Crystal & Symmetry & Theory & Result & expt. \\
\hline
Li3Ni2RhO6 & C2/m & r²SCAN & volume per atom 9 Å³ per atom & - \\
monoclinic sodium bichromate & C2, no. 5 & GGA-PBE & volume per atom 26 Å³ per atom & Na2Cr2O7 (P-1): volume = 14.97 Å³/atom (diffraction) \\
hexagonal As$_2$CuLi$_5$ & P-6m2, no. 187 & r2SCAN+rVV10 & ρ$_{calc}$ 3.42 g cm⁻³; ΔE vs. competing phases 7 meV per atom; atomisation energy per atom 2.98 eV atom⁻¹; electronic density of states at the Fermi level N(E$_F$) 0.04 per eV per atom & - \\
Gd2Mg3Tl3 & Fmmm & r²SCAN & ρ$_{calc}$ 8.26 g cm⁻³; ΔE vs. competing phases 42 meV per atom; atomisation energy per atom 2.71 eV atom⁻¹; electronic density of states at the Fermi level N(E$_F$) 0.50 per eV per atom & - \\
MgAgAs & F-43m & r²SCAN & ρ$_{calc}$ 5.54 g cm⁻³; ΔE vs. competing phases 58 meV per atom; atomisation energy per atom 2.87 eV atom⁻¹ & - \\
orthorhombic Ba$_3$Na$_4$Pd$_3$ & Cmmm, no. 65 & r2SCAN+rVV10 & total magnetic moment per atom 0.0 μB/atom & - \\
Zr9Ti & Amm2 & r²SCAN & calculated E$_{gap}$ 0.0 eV & - \\
orthorhombic B$_4$PtRhV$_4$ & Pmmm, no. 47 & r²SCAN & bulk modulus B$_0$ 267 GPa & - \\